We ran MS-B86bl on Zr5Sc3Si [Fmm2] (remark: doubtful: it includes the strain energy of another functional's geometry) and found that its heat of formation is -0.1 eV/atom.
We ran r2SCAN+rVV10 on tetragonal Cr1 F5 Rb2 [P4/mmm, no. 123] and found that its maximum atom-resolved spin moment is 2.518 μ_B.
We ran DFT (LDA) on tetragonal Ba1 Ge2 Mg4 Si1 [P4/mmm, no. 123] and found that its density of states N(E) averaged over approximately E_F ± 0.4 eV is 0.197 states/eV per atom.
When orthorhombic Ba1 Si1 Sr1(100) surface [Pnma, no. 62] (thickness t = 4.2 Å) is calculated with DFT-HSE06, the E_surf is 0.5 J m-2.
When trigonal Fe1 O6 Ru1 Sr1 [P312, no. 149] is calculated with DFT-r2SCAN, the lattice parameter a is 5.011 Å and the length of lattice vector c is 5.424 Å.
We ran DFT-HSE06 on Ti3CoIr2Rh3Al3 [Imm2] and found that its heat of formation is -1.1 eV/atom.
We ran DFT-PBEsol on a Si-for-Al substitution (next to 9 Al and 3 Cr) in alpha-Cr5Al8 (1 in every 16 substituted) and found that its ΔE_sub is -0.5 eV.
When tetragonal C1 N4 Sc5(110) surface [I4/m, no. 87] (thickness t = 10.1 Å) is calculated with optB88-vdW, the work function is 3.9 eV.
When monoclinic B4 Ni1 Pd7 [Cm, no. 8] is calculated with BEEF-vdW, the atomic volume is 13 Å3/atom.
When the (110) facet of cubic WO2 (tungsten dioxide) [Fm-3m, no. 225] (thickness t = 13.8 Å) is calculated with HSE12s, the theoretical band-gap energy is 0.0 eV.
We ran MACE-MPA-0 (machine-learned potential) on tetragonal Mg1 Pd2 Sc3 [P4/mmm, no. 123] and found that its heat of formation is -0.6 eV/atom.
We ran r2SCAN+SOC on a neutral Sb vacancy (next to 2 Al and 2 Ga) in monoclinic Al2 Ga4 P3 Sb3 [Pm, no. 6] (24-atom cell, μ_i = μ_i(pure element)) and found that its formation enthalpy is 3.1 eV.
We ran DFT (LDA) on tetragonal In1 Ni2 Sc2(100) surface [P4/mbm, no. 127] (thickness t = 3.5 Å) (remark: doubtful) and found that its density of states N(E) averaged over approximately E_F ± 0.2 eV is 0.833 states/eV per atom.
When a Pb-for-Mg substitution in ilmenite-type magnesium metagermanate (1 in every 8 substituted) is calculated with DFT-HSE06, the theoretical largest energy gap near the Fermi level is 3.583 eV and the theoretical HOMO-LUMO energy gap ΔE_HL is 3.583 eV. As measured, undoped MgGeO3 (Pbca) has an optical gap of 5.68 eV (polycrystal, 295 K, diffuse reflectance).
We ran DFT-HSE06 on tetragonal Mn1 Nb4 Ta3(110) surface [P4/mmm, no. 123] (thickness t = 9.1 Å) and found that its theoretical band-gap energy is 0.0 eV.
When Ir2PdGa3 [P4/mmm] is calculated with r2SCAN+SOC (remark: doubtful: it includes the strain energy of another functional's geometry), the heat of formation is -0.5 eV/atom.
When monoclinic Al1 In4 P2 Sb3(010) surface [Cm, no. 8] (thickness t = 4.4 Å) is calculated with HISS, the theoretical smallest valence-to-conduction band gap at the same k-point is 2.211 eV.
When trigonal As1 Ga2 In2 Sb3 [P3m1, no. 156] is calculated with DFT-r2SCAN, the lattice parameter a is 4.398 Å, the length of lattice vector c is 14.56 Å, the volumetric mass density is 5.510 g/cm^3, the average distance from each atom to its closest neighbor is 2.681 Å and the minimum nearest-neighbour distance is 2.631 Å.
We ran PET-OMAD-S (machine-learned potential) on monoclinic As2 Ga1 In5 N3 P1 [Cm, no. 8] and found that its heat of formation is 0.0 eV/atom.
When the (100) surface of TiNb5 [Cmmm] (9.2 Å film) is calculated with r2SCAN+SOC, the density of states N(E) averaged over approximately E_F ± 0.2 eV is 1.389 states/eV per atom.
We ran HSEsol on the (001) surface of CaMn4Ge6 [I-42m] (4.4 Å film) (remark: doubtful) and found that its work function is 4.4 eV.
We ran r2SCAN+D3(BJ)-ATM on a Ti-for-Zr substitution in tetragonal Cu1 Pd9 Zr2 [P4/mmm, no. 123] (1 in every 4 substituted) and found that its ΔE_sub is 0.8 eV.
When the (110) facet of orthorhombic GaO (gallium monoxide) [Imm2, no. 44] (thickness t = 8.6 Å) is calculated with r2SCAN+rVV10 (remark: doubtful: it includes the strain energy of another functional's geometry), the E_surf is 2.2 J m-2.
When an In-for-Mg substitution in hexagonal Al1 B4 Mg1 [P6/mmm, no. 191] (1 in every 4 substituted) is calculated with DFT-r2SCAN, the lattice parameter a is 3.044 Å, the length of lattice vector c is 6.786 Å, the mean distance between the dopant and its 12 nearest neighbours is 2.554 Å and the ΔV/V (per-atom volumes) is 2.268 %.
We ran DFT-PBEsol on the (11-20) surface of Mg2CdZnTe4 [R3m] (11.2 Å film) and found that its valence band maximum below the vacuum level is 5.5 eV.
When tetragonal Br1 H8 I1 N2 [P4mm, no. 99] is calculated with vdW-DF2, the theoretical band-gap energy is 3.3 eV.
We ran mBEEF on a neutral Ti vacancy (site 1 of 4) in Ti8CN3 [P-4m2] (24-atom cell) and found that its density of states N(E) averaged over approximately E_F ± 0.4 eV is 0.604 states/eV per atom.
We ran DFT-r2SCAN on monoclinic Ga2 Hf2 Pt1 [C2/m, no. 12] and found that its minimum nearest-neighbour distance is 2.486 Å.
We ran TASK on monoclinic Pt4 S5 Te3 [Pm, no. 6] and found that its density of states N(E) averaged over approximately E_F ± 0.4 eV is 0.196 states/eV per atom.
When orthorhombic Pt1 Sn1 Te1(100) surface [Pca21, no. 29] (thickness t = 9.7 Å) is calculated with optB88-vdW (remark: doubtful: it includes the strain energy of another functional's geometry), the E_surf is 1.0 J m-2.
We ran rev-vdW-DF2 on monoclinic Mo2 S7 Se1 Sn2 [Pm, no. 6] and found that its atomic volume is 21 Å3/atom.
We ran LDA+SOC on a slab model of the (0001) surface of Fe (iron) (about 8 Å thick, with silver in place of the outermost iron) and found that its work function is 5.2 eV.